First-principles data

Crystal	Symmetry	System	Functional	Remark	Result	observed
WOCl2	C2/m	-	r²SCAN+rVV10	-	ρ 5.946 g cm⁻³; average nearest-neighbor distance ⟨dNN⟩ 2.166 Å; a 12.89 Å; lattice parameter b 3.785 Å; lattice constant c 6.426 Å; cell angle beta (conventional cell) 105.3 deg	WOCl2 (monoclinic): density 5.92 g/cm³
SrMg2AlGe	I4mm	-	DFT-r2SCAN	-	ρ 3.224 g cm⁻³; average nearest-neighbor distance ⟨dNN⟩ 2.834 Å; a 4.539 Å; lattice constant c 35.37 Å; mean distance d_avg of the 5 nearest atoms from the Al site 2.808 Å	-
C4H6N6S3	C2/c	-	r²SCAN+D3(BJ)	-	ρ 1.748 g cm⁻³; average nearest-neighbor distance ⟨dNN⟩ 1.243 Å; a 13.20 Å; lattice parameter b 8.555 Å; cell angle beta (conventional cell) 90.07 deg; average first-shell bond length around the S site 1.491 Å	-
Zr3S2Se2Te2	P-3m1	P-3m1 ordered phase, 17% dissimilar pairs	r²SCAN+D3(BJ)	-	ρ 5.270 g cm⁻³; average nearest-neighbor distance ⟨dNN⟩ 2.686 Å; a 3.803 Å; lattice constant c 37.78 Å	-
Ba5SrLa2Sn8	I4/mmm	-	DFT-r2SCAN	-	ρ 5.784 g cm⁻³; average nearest-neighbor distance ⟨dNN⟩ 3.279 Å; a 6.210 Å; lattice constant c 29.80 Å; average first-shell bond length around the Sn site 3.746 Å	-
SnCoAu2	P4/mmm	-	DFT-PBEsol	-	ρ 13.87 g cm⁻³; a 3.515 Å; mean distance d_avg of the 10 nearest atoms from the Co site 2.800 Å	-
YCuS2	P-4m2	-	DFT-r2SCAN	-	ρ 3.883 g cm⁻³; average nearest-neighbor distance ⟨dNN⟩ 2.426 Å; a 4.205 Å; lattice constant c 5.238 Å; mean distance d_avg of the 4 nearest atoms from the Y site 2.599 Å	-
BaPb6	Cmcm	-	DFT-r2SCAN	-	ρ 8.781 g cm⁻³; average nearest-neighbor distance ⟨dNN⟩ 3.209 Å; a 5.157 Å; lattice parameter b 16.65 Å; lattice constant c 12.16 Å; mean distance d_avg of the 4 nearest atoms from the Pb site 3.205 Å	-
NaTiTa2O6	Fm-3m	-	DFT-PBEsol	-	ρ 7.132 g cm⁻³; average nearest-neighbor distance ⟨dNN⟩ 2.138 Å; a 7.897 Å; mean distance d_avg of the 12 nearest atoms from the Ti site 2.792 Å	-
In6PtNi3La	Amm2	-	DFT-r2SCAN	-	ρ 9.349 g cm⁻³; average nearest-neighbor distance ⟨dNN⟩ 2.696 Å; a 4.324 Å; lattice parameter b 7.628 Å; lattice constant c 12.91 Å; average first-shell bond length around the In site 2.930 Å	-
Co2LaGe2	I4/mmm	-	DFT-PBEsol	-	ρ 8.071 g cm⁻³; average nearest-neighbor distance ⟨dNN⟩ 2.493 Å; a 4.007 Å; lattice constant c 10.30 Å; mean distance d_avg of the 16 nearest atoms from the La site 3.210 Å	a = 4.11, c = 10.26 Å (powder X-ray diffraction)
CrZr3Se8	P-3m1	-	r²SCAN+rVV10	-	ρ 5.452 g cm⁻³; average nearest-neighbor distance ⟨dNN⟩ 2.616 Å; a 7.444 Å; lattice constant c 6.077 Å; mean distance d_avg of the 6 nearest atoms from the Zr site 2.680 Å	-
Al3In2N4P	I-4m2	-	DFT-r2SCAN	-	ρ 4.823 g cm⁻³; average nearest-neighbor distance ⟨dNN⟩ 2.038 Å; a 3.410 Å; lattice constant c 23.55 Å; mean distance d_avg of the 2 nearest atoms from the In site 2.168 Å	-
Ni3PdFeCu3	P4mm	-	DFT-PBEsol	-	ρ 9.629 g cm⁻³; average nearest-neighbor distance ⟨dNN⟩ 2.468 Å; a 2.576 Å; lattice constant c 13.74 Å; mean distance d_avg of the 12 nearest atoms from the Cu site 2.522 Å	-
CeCo2Al3	P6/mmm	-	DFT-PBEsol	-	ρ 6.034 g cm⁻³; average nearest-neighbor distance ⟨dNN⟩ 2.575 Å; a 5.212 Å; lattice constant c 3.964 Å; mean distance d_avg of the 6 nearest atoms from the Co site 2.489 Å	-
RhCoMo4	F-43m	-	DFT-r2SCAN	-	ρ 9.761 g cm⁻³; average nearest-neighbor distance ⟨dNN⟩ 2.672 Å; a 7.187 Å; mean distance d_avg of the 6 nearest atoms from the Mo site 2.541 Å	-
Cu4InAl	C2/m	-	DFT-PBEsol	-	ρ 8.185 g cm⁻³; average nearest-neighbor distance ⟨dNN⟩ 2.527 Å; a 8.927 Å; lattice parameter b 3.084 Å; lattice constant c 6.216 Å; cell angle beta (conventional cell) 110.1 deg	-
W5Ta2Nb	Pm	-	DFT-r2SCAN	-	ρ 17.25 g cm⁻³; average nearest-neighbor distance ⟨dNN⟩ 2.760 Å; a 5.546 Å; lattice parameter b 4.530 Å; lattice constant c 5.581 Å; cell angle beta (conventional cell) 109.4 deg	-
W5Ta2Cu	Pm	-	DFT-r2SCAN	-	ρ 17.51 g cm⁻³; average nearest-neighbor distance ⟨dNN⟩ 2.718 Å; a 5.490 Å; lattice parameter b 4.485 Å; lattice constant c 5.502 Å; cell angle beta (conventional cell) 109.8 deg	-
zinc-blende ZnS	F-43m	-	DFT-HSE06	-	ρ 4.065 g cm⁻³; average nearest-neighbor distance ⟨dNN⟩ 2.347 Å; a 5.420 Å; d_min(Zn–any atom) 2.347 Å	density 4.088 g/cm³ (cubic, single crystal, 298 K), a = 5.406 Å (zincblende)
MnLa2BaS5	I4/mcm	(101)-layered antiferromagnetic order	DFT-r2SCAN	-	ρ 4.727 g cm⁻³; average nearest-neighbor distance ⟨dNN⟩ 2.636 Å	-
YBaSe2H	P4/mmm	-	DFT-HSE06	-	ρ 4.853 g cm⁻³; average nearest-neighbor distance ⟨dNN⟩ 2.668 Å; a 5.542 Å; lattice constant c 4.292 Å; mean distance d_avg of the 2 nearest atoms from the H site 2.146 Å	-
GeBr3	R-3	-	HSE06+D3	-	ρ 3.347 g cm⁻³; average nearest-neighbor distance ⟨dNN⟩ 2.286 Å; a 6.888 Å; lattice constant c 22.63 Å; mean distance d_avg of the 4 nearest atoms from the Ge site 2.327 Å	-
ZnBi2Te	R3m	-	rev-vdW-DF2	-	ρ 7.443 g cm⁻³; average nearest-neighbor distance ⟨dNN⟩ 2.797 Å; a 4.390 Å; lattice constant c 24.50 Å; average first-shell bond length around the Bi site 3.005 Å	-
BeZnSeTe	R3m	-	DFT-PBEsol	-	ρ 5.250 g cm⁻³; average nearest-neighbor distance ⟨dNN⟩ 2.326 Å; a 3.981 Å; lattice constant c 19.43 Å; mean distance d_avg of the 4 nearest atoms from the Be site 2.381 Å	-
spinel Cr2CoO4	Fd-3m	-	DFT-r2SCAN	not the ground state	ρ 5.167 g cm⁻³; average nearest-neighbor distance ⟨dNN⟩ 1.979 Å; a 8.356 Å; mean distance d_avg of the 6 nearest atoms from the Cr site 2.000 Å	density 5.14 g/cm³ (cubic), a = 8.336 Å (spinel)
VS2	R3m	-	rev-vdW-DF2	-	ρ 3.851 g cm⁻³; average nearest-neighbor distance ⟨dNN⟩ 2.342 Å; a 3.159 Å; lattice constant c 34.45 Å; mean distance d_avg of the 6 nearest atoms from the V site 2.343 Å	-
Ni3Pt2Ge4	P3m1	-	DFT-r2SCAN	-	ρ 10.75 g cm⁻³; average nearest-neighbor distance ⟨dNN⟩ 2.437 Å; a 3.851 Å; lattice constant c 10.30 Å; average first-shell bond length around the Ge site 2.541 Å	-
AlIn2La6Ge	F222	-	DFT-r2SCAN	-	ρ 6.319 g cm⁻³; average nearest-neighbor distance ⟨dNN⟩ 3.144 Å; a 7.338 Å; lattice parameter b 9.752 Å; lattice constant c 17.08 Å; mean distance d_avg of the 8 nearest atoms from the Al site 3.226 Å	-
Ni3MnHf2	R-3m	-	DFT-r2SCAN	-	ρ 11.60 g cm⁻³; average nearest-neighbor distance ⟨dNN⟩ 2.588 Å; a 4.939 Å; lattice constant c 11.96 Å; mean distance d_avg of the 6 nearest atoms from the Ni site 2.463 Å	-
Ti7PdGe4	P-3m1	-	DFT-PBEsol	-	ρ 6.656 g cm⁻³; average nearest-neighbor distance ⟨dNN⟩ 2.593 Å; a 4.475 Å; lattice constant c 10.53 Å; average first-shell bond length around the Ti site 2.811 Å	-
Cu3HgTe4	P-43m	-	DFT-r2SCAN	-	ρ 7.648 g cm⁻³; average nearest-neighbor distance ⟨dNN⟩ 2.662 Å; a 5.807 Å; mean distance d_avg of the 10 nearest atoms from the Hg site 2.875 Å	-